Computed values

crystal  space group  case  theory  remark  result  measured
Hg2Zn3S4Se(010)  No. 44  5.9 Å slab  DFT (PBEsol)  -  E_vac − E_VBM 5.36 eV  -
MnAlO3  No. 2  -  PBE+U  -  maximum local spin moment 3.789 Bohr magnetons  -
rutile-type SiO2(100)  -  8.4 Å slab  DFT (PBEsol)  -  EA 3.95 eV  SiO2 (phase not stated): electron affinity = 0.9 eV
Al2B3P5(010)  No. 8  6.8 Å slab  DFT-LDA  -  calculated minimum vertical band gap 0.791 eV  -
BaAgNiP2(100)  No. 119  6.2 Å slab  DFT-LDA  doubtful: it includes the strain energy of another functional's geometry  surface energy 0.72 J/m^2  -
delta-GaSe  No. 186  -  PBE+D3(BJ)  -  unit cell dimension a 3.773 Å; c 31.78 Å; density 5.043 g/cm3; nearest-neighbor distance averaged over all atoms 2.460 Å; mean interlayer d-spacing 7.945 Å  a = 3.755, c = 31.99 Å (4-layer polytype, crystal structure determination); GaSe (hexagonal, layered): density = 5.03 g/cm³
YAl3N4  No. 156  -  MACE-MPA-0 (machine-learned potential)  -  volume 12.4 Å^3/atom  -
Mg2TiSiO6  R3  neutral Mg-on-Ti antisite, 40-atom cell  DFT (r2SCAN)  -  average nearest-neighbor outward relaxation at the defect site 0.075 Å; displacement d_max of the most displaced host atom 0.101 Å  -
PdAu(10-10)  No. 166  5.7 Å slab  SevenNet-0 (machine-learned potential)  -  surface energy 1.23 J/m^2  -
Sn2GeSe6  No. 12  two-dimensional (2D) nanosheet, 1 ML  rev-vdW-DF2  -  EA 5.67 eV  -
Sn2BrI3  No. 156  -  PBE+D3(BJ)  -  calculated width of the largest electronic gap close to E_F 1.692 eV; calculated electronic gap between occupied and empty levels 1.692 eV  -
marcasite FeTe2(001)  No. 58  3.9 Å slab  vdW-DF-cx  doubtful  electron work function 4.60 eV  -
Sn2GeSeTe2(11-20)  No. 156  4.3 Å slab  WC  -  E_vac − E_VBM 4.74 eV  -
ErTlSeTe  No. 160  -  hybrid DFT (HSE06)  -  magnetization M 0.71 Bohr magnetons per atom  -
BeZn2S3  No. 156  indium replacing zinc (site 2 of 2), 12.5% In doping  DFT (r2SCAN)  -  unit cell dimension a 3.713 Å; c 9.308 Å; mean dopant–neighbour distance over the 4 closest atoms 2.570 Å; volume change per atom 3.782 %  -
AlScGaN3(110)  No. 107  8.6 Å slab  DFT (PBE)  -  EA 2.51 eV  -
pseudobrookite-type MgTi2O5  -  -  TPSS  doubtful: it includes the strain energy of another functional's geometry  formation energy -3.03 eV atom⁻¹  formation enthalpy = -2509 kJ/mol (298 K, NIST-JANAF thermochemical tables)
W2Ta(10-10)  No. 164  11.8 Å slab  DFT (r2SCAN)  doubtful: it includes the strain energy of another functional's geometry  surface energy 3.60 J/m^2  -
matlockite-type PbFBr  -  -  vdW-DF  -  volume 24.9 Å^3/atom  volume = 22.10 Å³/atom (diffraction)
TiSnSi2O8  No. 156  -  optB88-vdW  -  electron effective mass m* 1.09 m_0  -
Al3InAsSb3(11-20)  No. 160  4.3 Å slab  HSEsol  -  calculated minimum vertical band gap 1.578 eV  -
SnSi4C3Ge2  No. 156  -  PET-OMAD-S (machine-learned potential)  -  shear modulus (VRH average) 62.45 GPa; Young's modulus (Voigt–Reuss–Hill average) 159.3 GPa; second-order elastic constant C11 188.4 GPa; second-order elastic constant C12 73.32 GPa; second-order elastic constant C13 69.83 GPa; second-order elastic constant C33 273.7 GPa  -
TiGeO4(010)  No. 65  9.6 Å slab  DFT (PBEsol)  -  E_vac − E_VBM 7.48 eV  -
TaNb3P4  No. 5  -  WC  doubtful: it includes the strain energy of another functional's geometry  enthalpy of mixing ΔH_mix from the I41md end members NbP and TaP -1.085 meV/atom  -